formula & space group & case & functional & result & experimental value \\
\hline
GaMn$_3$ & Pm$\bar{3}$n, #223 & [111] axis strained uniaxially by +0.5% & DFT (PBEsol) & lattice constant a 4.482 Å; density 8.654 g/cm³; mean distance to the nearest neighbour 2.307 Å; shortest distance from Ga to its first shell of neighbours 2.504 Å; longest distance from Ga to its first shell of neighbours 2.507 Å; mean transverse strain -0.178 % & unstrained GaMn3 (tetragonal, I4/mmm): density = 7184 kg/m³ (300 K, from X-ray cell) \\
ZnMgO$_2$ & Cm, #8 & - & DFT (PBEsol) & lattice constant a 11.71 Å; lattice constant b 3.271 Å; lattice constant c 5.614 Å; density 4.262 g/cm³; mean distance to the nearest neighbour 1.968 Å; β of the conventional cell 118.1 ° & - \\
GeSi$_3$ & P3m1, #156 & pressurized to 4 GPa & DFT (PBEsol) & lattice constant a 3.817 Å; lattice constant c 18.93 Å; density 3.272 g/cm³; mean distance to the nearest neighbour 2.337 Å; shortest distance from Si to its first shell of neighbours 2.328 Å; longest distance from Si to its first shell of neighbours 2.385 Å & - \\
SrBa$_3$O$_4$ & Pm$\bar{3}$m, #221 & - & DFT (PBE) & lattice constant a 5.485 Å; density 5.671 g/cm³; mean distance to the nearest neighbour 2.743 Å; shortest distance from O to its first shell of neighbours 2.743 Å; longest distance from O to its first shell of neighbours 2.743 Å & - \\
Pd$_2$PtFe$_9$ & Cmmm, #65 & - & DFT (PBEsol) & lattice constant a 5.169 Å; lattice constant b 15.53 Å; lattice constant c 3.691 Å; density 10.20 g/cm³; mean distance to the nearest neighbour 2.579 Å; shortest distance from Pt to its first shell of neighbours 2.584 Å & - \\
NbOCl$_3$ & P4$_2$/mnm, #136 & pressurized to 3 GPa & r²SCAN+D3(BJ) & lattice constant a 10.36 Å; lattice constant c 3.769 Å; density 3.535 g/cm³; mean distance to the nearest neighbour 2.174 Å; shortest distance from O to its first shell of neighbours 1.901 Å; longest distance from O to its first shell of neighbours 1.901 Å & NbOCl3 (P42/mnm) at ambient pressure: density = 3.05 g/cm³; NbOCl3 (tetragonal, P42/mnm) at ambient pressure: a = 10.87, c = 3.96 Å \\
MnFeCo2Ni4 & Pmm2 & +2% uniaxial strain along [100] & DFT (PBE) & lattice constant a 3.646 Å; lattice constant b 4.964 Å; lattice constant c 4.993 Å; density 8.515 g/cm³; mean distance to the nearest neighbour 2.471 Å; shortest distance from Co to its first shell of neighbours 2.453 Å & - \\
MoNbN$_2$ & P$\bar{6}$m2, #187 & pressurized to 10 GPa & DFT (PBEsol) & lattice constant a 2.863 Å; lattice constant c 5.633 Å; density 9.005 g/cm³; mean distance to the nearest neighbour 2.163 Å; shortest distance from Nb to its first shell of neighbours 2.190 Å; longest distance from Nb to its first shell of neighbours 2.190 Å & - \\
Cs3TaO8 & I-42m, No. 121 & - & DFT (PBEsol) & lattice constant a 7.378 Å; lattice constant c 8.199 Å; density 5.266 g/cm³; mean distance to the nearest neighbour 1.902 Å & a = 7.394 Å (powder X-ray diffraction) \\
RuIr$_2$CoSi$_4$ & Pm, #6 & pressurized to 12 GPa & DFT (PBE) & lattice constant a 5.554 Å; lattice constant b 2.929 Å; lattice constant c 6.288 Å; density 10.66 g/cm³; mean distance to the nearest neighbour 2.351 Å; mean distance from the Ru site to its 6 nearest neighbours 2.397 Å & - \\
FePtPd2Ni4 & Pmm2 & +0.5% biaxial strain in the (010) plane & DFT (PBEsol) & lattice constant a 3.712 Å; lattice constant b 3.689 Å; lattice constant c 7.196 Å; density 11.77 g/cm³; mean distance to the nearest neighbour 2.507 Å; shortest distance from Pt to its first shell of neighbours 2.611 Å & - \\
cubic diamond (C) & - & -1% (111) biaxial strain & DFT (PBEsol) & lattice constant a 3.534 Å; density 3.614 g/cm³; mean distance to the nearest neighbour 1.527 Å; shortest distance from C to its first shell of neighbours 1.527 Å; longest distance from C to its first shell of neighbours 1.540 Å; strain normal to the (111) plane 0.117 % & unstrained C (cubic, Fd-3m): a = 3.57 Å (298 K), density = 3.51 g/cm³ \\
L10 CuNi & - & [110] axis strained uniaxially by -1% & DFT-LDA & lattice constant a 2.433 Å; lattice constant c 3.521 Å; density 9.740 g/cm³; mean distance to the nearest neighbour 2.433 Å; shortest distance from Ni to its first shell of neighbours 2.433 Å; longest distance from Ni to its first shell of neighbours 2.470 Å & - \\
Al$_2$PAs & R3m, #160 & +2% (0001) biaxial strain & DFT (PBEsol) & lattice constant a 4.020 Å; lattice constant c 19.11 Å; density 2.977 g/cm³; mean distance to the nearest neighbour 2.409 Å; shortest distance from P to its first shell of neighbours 2.373 Å; longest distance from P to its first shell of neighbours 2.429 Å & - \\
AgCu2Sn & P-6m2 & - & r2SCAN meta-GGA & lattice constant a 4.117 Å; lattice constant c 4.844 Å; density 8.260 g/cm³; mean distance to the nearest neighbour 2.542 Å; shortest distance from Cu to its first shell of neighbours 2.417 Å; longest distance from Cu to its first shell of neighbours 2.669 Å & - \\
Sn3PtS8 & R-3m & +0.8% biaxial strain in the (0001) plane & DFT (PBEsol) & lattice constant a 7.365 Å; lattice constant c 17.48 Å; density 4.898 g/cm³; mean distance to the nearest neighbour 2.464 Å; shortest distance from Pt to its first shell of neighbours 2.383 Å; longest distance from Pt to its first shell of neighbours 2.383 Å & - \\
PbSi$_2$C$_3$ & P3m1, #156 & pressurized to 3 GPa & DFT (PBEsol) & lattice constant a 3.265 Å; lattice constant c 8.125 Å; density 6.629 g/cm³; mean distance to the nearest neighbour 1.919 Å; shortest distance from C to its first shell of neighbours 1.826 Å; longest distance from C to its first shell of neighbours 1.977 Å & - \\
ScLaO$_3$ & R$\bar{3}$c, #167 & pressurized to 6 GPa & DFT-LDA & lattice constant a 5.650 Å; lattice constant c 13.38 Å; density 6.242 g/cm³; mean distance to the nearest neighbour 2.096 Å; shortest distance from La to its first shell of neighbours 2.319 Å; longest distance from La to its first shell of neighbours 2.319 Å & ScLaO3 (perovskite, Pnma) at ambient pressure: density = 5.786 g/cm³ (from unit-cell volume) \\
In$_3$N$_2$As & Imm2, #44 & - & DFT (PBEsol) & lattice constant a 3.726 Å; lattice constant b 11.35 Å; lattice constant c 5.344 Å; density 6.575 g/cm³; mean distance to the nearest neighbour 2.236 Å & - \\
BaTiO3 & Amm2 & - & DFT (PBEsol) & lattice constant a 3.955 Å; lattice constant b 5.654 Å; lattice constant c 5.672 Å; density 6.106 g/cm³; mean distance to the nearest neighbour 2.072 Å; shortest distance from Ba to its first shell of neighbours 2.754 Å & a = 3.99, b = 5.669, c = 5.682 Å (diffraction, on the paper's own axes); BaTiO3 (phase not stated): density = 5.9 g/cm³ (described as isotropic) \\
EuGd2Se4 & I-42d & - & PBE+U & lattice constant a 8.944 Å; lattice constant c 8.903 Å & - \\
tetrataenite (FeNi) & - & +1% (001) biaxial strain & DFT (PBE) & lattice constant a 2.540 Å; lattice constant c 3.541 Å; density 8.328 g/cm³; mean distance to the nearest neighbour 2.522 Å; shortest distance from Ni to its first shell of neighbours 2.522 Å; longest distance from Ni to its first shell of neighbours 2.540 Å & unstrained FeNi (tetrataenite, P4/mmm): a = 2.533, c = 3.582 Å (X-ray diffraction), density = 8.275 g/cm³ (calculated from cell) \\
Sc2CS & P3m1 & - & DFT (PBE) & lattice constant a 3.803 Å; lattice constant c 6.399 Å; density 2.777 g/cm³; mean distance to the nearest neighbour 2.210 Å; shortest distance from C to its first shell of neighbours 2.050 Å; longest distance from C to its first shell of neighbours 2.265 Å & - \\
Rh2NiCu & Cm & +0.75% uniaxial strain along [100] & DFT-LDA & lattice constant a 9.467 Å; lattice constant b 2.620 Å; lattice constant c 4.382 Å; density 11.30 g/cm³; mean distance to the nearest neighbour 2.530 Å; shortest distance from Cu to its first shell of neighbours 2.532 Å & - \\
NbW2Mo2 & Fmmm & +2% biaxial strain in the (100) plane & DFT (PBEsol) & lattice constant a 3.117 Å; lattice constant b 4.565 Å; lattice constant c 22.88 Å; density 13.31 g/cm³; mean distance to the nearest neighbour 2.733 Å; shortest distance from Nb to its first shell of neighbours 2.764 Å & - \\
CoCdO$_2$ & Pmc2$_1$, #26 & ferromagnetic (001) planes stacked antiferromagnetically & DFT (PBEsol) & lattice constant a 3.313 Å; density 6.242 g/cm³; mean distance to the nearest neighbour 1.989 Å & - \\
Pd$_2$ZrSrSb$_2$ & R3m, #160 & - & DFT (PBEsol) & lattice constant a 4.546 Å; lattice constant c 23.82 Å; density 7.423 g/cm³; mean distance to the nearest neighbour 2.714 Å & - \\
RuTaS$_4$ & P2$_1$/c, #14 & - & r2SCAN meta-GGA & lattice constant a 5.933 Å; lattice constant b 5.819 Å; lattice constant c 5.865 Å; density 6.730 g/cm³; mean distance to the nearest neighbour 2.383 Å; β of the conventional cell 90.64 ° & - \\
ZrHfSr$_2$O$_6$ & Fm$\bar{3}$m, #225 & pressurized to 3 GPa & r2SCAN meta-GGA & lattice constant a 8.211 Å; density 6.491 g/cm³; mean distance to the nearest neighbour 2.216 Å; mean distance from the Zr site to its 6 nearest neighbours 2.064 Å & - \\
AlGaInSb$_3$ & P3m1, #156 & [11$\bar{2}$0] axis strained uniaxially by +3.6% & DFT (PBEsol) & lattice constant a 4.434 Å; lattice constant c 10.78 Å; density 5.098 g/cm³; mean distance to the nearest neighbour 2.685 Å; shortest distance from Sb to its first shell of neighbours 2.646 Å; longest distance from Sb to its first shell of neighbours 2.821 Å & - \\
MoN & P6$_3$/mmc, #194 & - & DFT (PBE) & lattice constant a 2.860 Å; lattice constant c 11.41 Å; density 9.035 g/cm³; mean distance to the nearest neighbour 2.166 Å; shortest distance from N to its first shell of neighbours 2.150 Å; longest distance from N to its first shell of neighbours 2.215 Å & MoN (hexagonal): density = 9.18 g/cm³ (theoretical density) \\
Nd3Ni13C2 & P6/mmm & - & DFT (PBE) & lattice constant a 5.043 Å; lattice constant c 10.72 Å & - \\